{"compound": "tetragonal Pd-Au-In compound Pd2Au3In3", "space_group": "P4/mmm", "method": "r2SCAN+rVV10", "modulus of rigidity [GPa]": 20, "Young's modulus of elasticity [GPa]": 58}
{"compound": "Th4Ge3Se", "space_group": "I4/mmm", "method": "r2SCAN+rVV10", "modulus of rigidity [GPa]": 53, "Young's modulus of elasticity [GPa]": 134}
{"compound": "CrB-type ScGa", "method": "DFT (PBEsol)", "modulus of rigidity [GPa]": 42, "Young's modulus of elasticity [GPa]": 109}
{"compound": "cubic Ti-Re-Ru compound Ti2ReRu", "space_group": "Fm-3m", "method": "r2SCAN meta-GGA", "modulus of rigidity [GPa]": 100, "Young's modulus of elasticity [GPa]": 263}
{"compound": "orthorhombic KBaAsO4", "space_group": "Pnma", "method": "r2SCAN+rVV10", "modulus of rigidity [GPa]": 25, "Young's modulus of elasticity [GPa]": 64}
{"compound": "tetragonal Fe47ZnGe16 (iron zinc germanide)", "space_group": "I4/mmm", "method": "r2SCAN meta-GGA", "modulus of rigidity [GPa]": 74, "Young's modulus of elasticity [GPa]": 192}
{"compound": "rhombohedral GdBN2", "space_group": "R-3c", "method": "r2SCAN meta-GGA", "modulus of rigidity [GPa]": 78, "Young's modulus of elasticity [GPa]": 203}
{"compound": "orthorhombic Sc2Pt3Si5 (scandium platinum silicide)", "space_group": "Cmc21", "method": "r2SCAN meta-GGA", "modulus of rigidity [GPa]": 66, "Young's modulus of elasticity [GPa]": 173}
{"compound": "tetragonal LiHfON", "space_group": "P4/mmm", "method": "r2SCAN+rVV10", "modulus of rigidity [GPa]": 166, "Young's modulus of elasticity [GPa]": 399}
{"compound": "rhombohedral Ta-Be compound TaBe3", "space_group": "R-3m", "system": "nonmagnetic calculation", "method": "r2SCAN meta-GGA", "modulus of rigidity [GPa]": 151, "Young's modulus of elasticity [GPa]": 349}
{"compound": "rhombohedral Li2CdZnP2 (lithium cadmium zinc phosphide)", "space_group": "R3m", "method": "r2SCAN meta-GGA", "modulus of rigidity [GPa]": 46, "Young's modulus of elasticity [GPa]": 112}
{"compound": "Ta11Cr4", "space_group": "P42/mnm", "method": "r2SCAN meta-GGA", "modulus of rigidity [GPa]": 87, "Young's modulus of elasticity [GPa]": 224}
{"compound": "Ca8ZnFe6SnSi16O48", "space_group": "C2", "method": "r2SCAN+U", "modulus of rigidity [GPa]": 51, "Young's modulus of elasticity [GPa]": 132}
{"compound": "tetragonal PbSi3 (lead silicide)", "space_group": "P-4m2", "method": "r2SCAN+rVV10", "modulus of rigidity [GPa]": 44, "Young's modulus of elasticity [GPa]": 109}
{"compound": "rhombohedral CrB2 (chromium diboride)", "space_group": "R-3m", "method": "r2SCAN meta-GGA", "modulus of rigidity [GPa]": 251, "Young's modulus of elasticity [GPa]": 580, "experimental value": "CrB2 (P6/mmm): shear modulus 175 GPa (single crystal, 300 K, rectangular parallelepiped resonance), Young's modulus 422.5 GPa (single crystal, 300 K, rectangular parallelepiped resonance)"}
{"compound": "orthorhombic Co-Ni compound Co3Ni13", "space_group": "Amm2", "method": "r2SCAN meta-GGA", "modulus of rigidity [GPa]": 86, "Young's modulus of elasticity [GPa]": 229}
{"compound": "InAl2Sb3", "space_group": "Cc", "method": "r2SCAN+rVV10", "modulus of rigidity [GPa]": 29, "Young's modulus of elasticity [GPa]": 73}
{"compound": "orthorhombic Sr-Ir-In compound SrIrIn2", "space_group": "Cmcm", "method": "r2SCAN meta-GGA", "modulus of rigidity [GPa]": 28, "Young's modulus of elasticity [GPa]": 73}
{"compound": "monoclinic Sr4Cu2O7 (strontium copper oxide)", "space_group": "P21/c", "method": "r2SCAN+U", "modulus of rigidity [GPa]": 59, "Young's modulus of elasticity [GPa]": 150}
{"compound": "orthorhombic Ba-Zn-Ga compound Ba6Zn2Ga", "space_group": "Fmmm", "method": "r2SCAN+rVV10", "modulus of rigidity [GPa]": 10, "Young's modulus of elasticity [GPa]": 24}
{"compound": "orthorhombic TaCoB (tantalum cobalt boride)", "space_group": "Pmmn", "method": "r2SCAN+rVV10", "modulus of rigidity [GPa]": 185, "Young's modulus of elasticity [GPa]": 457}
{"compound": "Ag2GeTe3", "space_group": "Cc", "system": "no spin", "method": "r2SCAN meta-GGA", "modulus of rigidity [GPa]": 13.5, "Young's modulus of elasticity [GPa]": 36.5}
{"compound": "tetragonal chromium monoboride", "method": "r2SCAN meta-GGA", "modulus of rigidity [GPa]": 244, "Young's modulus of elasticity [GPa]": 562}
{"compound": "D022 HfGa3", "space_group": "I4/mmm", "method": "r2SCAN meta-GGA", "modulus of rigidity [GPa]": 83, "Young's modulus of elasticity [GPa]": 200}